Within RPBE, As2Ga3P (P3m1, trigonal) is found to have a calculated minimum direct energy gap of 0.684 eV.
MnSiO3 (R3c) (at 2.5 GPa) was studied in PBEsol, where its cell volume per atom equals 8.6 A^3/atom. Experimentally, MnSiO3 (P-1) at ambient pressure has a volume of 11.60 Å³/atom (diffraction).
lanthanum orthoferrite (LaFeO3) (R-3c, rhombohedral) (pressure: 3 GPa) was studied in PBEsol, where its magnetization M equals 0.56 Bohr magnetons per atom. As measured, LaFeO3 (orthorhombic perovskite, Pnma) at ambient pressure has a saturation moment per atom of 0.0088 μB (single crystal, in a saturating field, weak ferromagnetic moment of canted antiferromagnet, bulk).
Within PBE, intermetallic Co4Al3Fe (P4/mmm, tetragonal) ((100) biaxial strain, ε_∥ = +3%, ε_⊥ = 0) is found to have an average nearest-neighbour interatomic distance of 2.512 Å, a shortest Co–neighbor distance in the first coordination shell of 2.498 Å and a maximum distance from Co to its first-shell neighbors of 2.980 Å.
Within MACE-MPA-0 (machine-learned potential), HgCuSTe (P-4m2) is found to have a c44 of 6.77 GPa, a VRH Poisson's ratio of 0.419, a longitudinal sound speed in the polycrystalline material of 2.918 km s⁻¹, a polycrystalline transverse sound velocity of 1.091 km s⁻¹ and a Θ_D (elastic) of 124.3 K.
Within rVV10, ordered WSe1.5Te0.5 (Cm, monoclinic) is found to have a cell volume per atom of 22.7 A^3/atom.
Within BLYP, a sheet of TaS2 (+1.6% biaxial strain in its plane) is found to have an average DOS within approximately ±0.2 eV of the Fermi level of 0.671 states/eV per atom, an energy difference ΔE with respect to the unstrained lattice of 5.905 meV per atom and a mean normal membrane stress (tension positive) of 1.556 N/m.
Within PBEsol, hexagonal lanthanum(III) bromide (P63/m, hexagonal) (biaxially strained by -1.2% in the (0001) plane) is found to have a cell volume per atom of 29.9 A^3/atom. Experimentally, unstrained LaBr3 (P63/m) has a volume of 30.98 Å³/atom (diffraction).
NiAs-type barium monoxide (uniaxial strain ∥ [1-100]: -0.8%) was studied in vdW-DF, where its hole conductivity effective mass (directional harmonic mean) equals 0.814 m0, its energy difference ΔE with respect to the unstrained lattice equals 0.319 meV per atom and its uniaxial stress (tension positive) equals -0.594 GPa.
barium lanthanum manganese oxide (Ba2LaMnO5) (P21, monoclinic) was studied in r2SCAN, where its calculated E_g sampled on the k-grid (possibly larger than the full-zone gap, set to 0 when less than 0.1 eV) equals 1.38 eV.
MoSSe (P3m1) (+3% biaxial strain in the (0001) plane, other dimensions held) was studied in PBE+D3(BJ), where its calculated VBM–CBM gap equals 0.20 eV. As measured, MoSSe (P3m1) has a band gap of 1.96 eV (film, 1 layer, 13 K, scanning tunnelling spectroscopy).
coesite (silicon dioxide) (biaxially strained by +0.75% in the (001) plane) was studied in PBEsol, where its energy difference ΔE with respect to the unstrained lattice equals 0.590 meV per atom and its ⟨σ_∥⟩ (tension positive) equals 1.467 GPa.
paraelectric LN (biaxially strained by -1% in the (11-20) plane) was studied in PET-OMAD-S (machine-learned potential), where its energy difference ΔE with respect to the unstrained lattice equals 2.010 meV per atom and its ⟨σ_∥⟩ (tension positive) equals -3.081 GPa.
ScYO3 (R3c) was studied in r2SCAN (remark: doubtful), where its electron effective mass equals 1.28 m0.
rock salt vanadium monocarbide (Fm-3m, cubic) (pressure: 3 GPa) was studied in RPBE, where its cell volume per atom equals 9.0 A^3/atom. In the lab, VC (Fm-3m) at ambient pressure shows a volume of 9.14 Å³/atom (diffraction).
Within GFN1-xTB (tight binding), ordered AlP0.6As0.4 (I-4m2, tetragonal) is found to have a cell volume per atom of 21.5 A^3/atom.
Within SevenNet-0 (machine-learned potential), boron nitride (BN) (Fmm2, orthorhombic) (remark: doubtful: it includes the strain energy of another functional's geometry) is found to have a formation energy per atom of -1.33 eV per atom. Measurements on BN (phase not stated) find a formation enthalpy of -60.1 kcal/mol (298 K, mean of calorimetric and equilibrium measurements).
lead scandium niobate (Pb2ScNbO6) (P4/mmm, tetragonal) was studied in r2SCAN, where its cell volume per atom equals 13.5 A^3/atom.
Within r2SCAN, a sheet of Bi2MnSe2Te2 is found to have an electron affinity of 4.47 eV.
PbGe3 (Cm) (on the lattice of SnGe3) was studied in PBE+SOC, where its calculated VBM–CBM gap equals 0.00 eV.
barium titanium sulfide (BaTiS3) (R3m, rhombohedral) was studied in PBE, where its bulk modulus K equals 55 GPa. When BaTiS3 (P63/mmc) is measured, the bulk modulus is 55.4 GPa (powder, synchrotron XRD in a diamond anvil cell).
ordered CuS0.5Se0.5 (P3m1, trigonal) was studied in PBE, where its mass per unit volume equals 5.143 g/cm^3, its average nearest-neighbour interatomic distance equals 2.292 Å, its lattice constant a equals 3.729 Å, its lattice constant c equals 12.77 Å and its mean distance d_avg of the 4 nearest atoms from the Cu site equals 2.325 Å.
Within PBE0, Mg2Se3TeZn2 (R3m, rhombohedral) is found to have a calculated minimum direct energy gap of 2.182 eV.
Cu (Fm-3m) was studied in PBE (remark: doubtful), where its c12 equals 131.5 GPa, its VRH Poisson's ratio equals 0.341 and its longitudinal sound speed in the polycrystalline material equals 4.978 km s⁻¹. Experimentally, it has a C12 of 122 GPa, a Poisson's ratio of 0.34 (isotropic) and a longitudinal speed of sound of 4.76 km/s (polycrystal, 295 K).
Within PBE, iron lead tantalum oxide (FePb2TaO6) (Fm-3m, cubic) (biaxially strained by +2% in the (111) plane) (remark: doubtful) is found to have a maximum site-projected spin moment of 3.994 μB. Experimentally, unstrained FePb2TaO6 (alloy, R3m) has an ordered moment of 3.08 μB (for Fe, 10 K, neutron powder diffraction).
TiTaWCo9 (P3m1) (-1.2% uniaxial strain along [0001]) was studied in revTPSS, where its average DOS within approximately ±0.4 eV of the Fermi level equals 0.919 states/eV per atom.
Within PBEsol, Cd4S2SeTe (P3m1) is found to have a lattice constant a of 4.281 Å, a lattice constant c of 14.04 Å, a mass per unit volume of 5.367 g/cm^3, an average nearest-neighbour interatomic distance of 2.577 Å, a shortest Se–neighbor distance in the first coordination shell of 2.629 Å and a maximum distance from Se to its first-shell neighbors of 2.645 Å.
Within PBE, ordered Cs0.25K0.75 (Fm-3m, cubic) is found to have a lowest optical phonon frequency at Γ (imaginary shown as negative) of 46.53 cm⁻¹.
Within PET-OMat-S+D3(BJ) (machine-learned potential), Ga3NSe3 (P-62m) is found to have a lowest optical phonon frequency at Γ (imaginary shown as negative) of 16.12 cm⁻¹.
Within bond-order (force field), Cd4Te3Se (P-43m) (+5.4% shear strain between [001] and [110]) is found to have an energy difference ΔE with respect to the unstrained lattice of 6.302 meV per atom and a σ_shear of 1.142 GPa.
HfO8SiZr2 (I-4m2, tetragonal) was studied in MACE-MPA-0 (machine-learned potential), where its cell volume per atom equals 12.6 A^3/atom.
ordered VSe0.5Te0.5 (C2/m, monoclinic) was studied in PBEsol, where its average DOS within approximately ±0.2 eV of the Fermi level equals 1.064 states/eV per atom, its spin polarization near E_F equals 50.37 % and its maximum site-projected spin moment equals 2.078 μB.